Computed values

Zr2RuCo3 (#166) / PBEsol / calculated band gap 0.00 eV
InBr2I (P63/mmc) / r²SCAN / calculated band gap 1.29 eV
BaCa2Br6 (#162), uniaxial [0001] strain of -1.2% / HSE06 / calculated band gap 5.87 eV
CdAlSiN3 (P21) / M11 / calculated band gap 8.70 eV
LuGa2N3 (Imm2), on the lattice of LuAl2N3 / DD-PBE0 / calculated band gap 3.22 eV
AgInTe2 (I-42d) / PBEsol+D3(BJ) / calculated band gap 0.16 eV [observed: band gap = 0.99 eV (300 K, indirect, absorption)]
ordered Ba0.5Sr0.5F2 (#123), superlattice with 1/1 periodicity / HLE17 / calculated band gap 8.61 eV
cubic BaZrO3 (#221) / HSE06 / calculated band gap 4.72 eV [observed: band gap = 5.1 eV (powder, UV-vis diffuse reflectance)]
PbHg4Te5 (#44) / GW (G₀W₀@r2SCAN) / calculated band gap 1.00 eV
Sr2As2O2Te3 (#12) / GW (G₀W₀@r2SCAN) / calculated band gap 0.90 eV
ordered Pb2MgS1.5Se1.5 (#12) / HSE06 / calculated band gap 1.14 eV
ScAu2Zn (#225) / HSE06 / calculated band gap 0.00 eV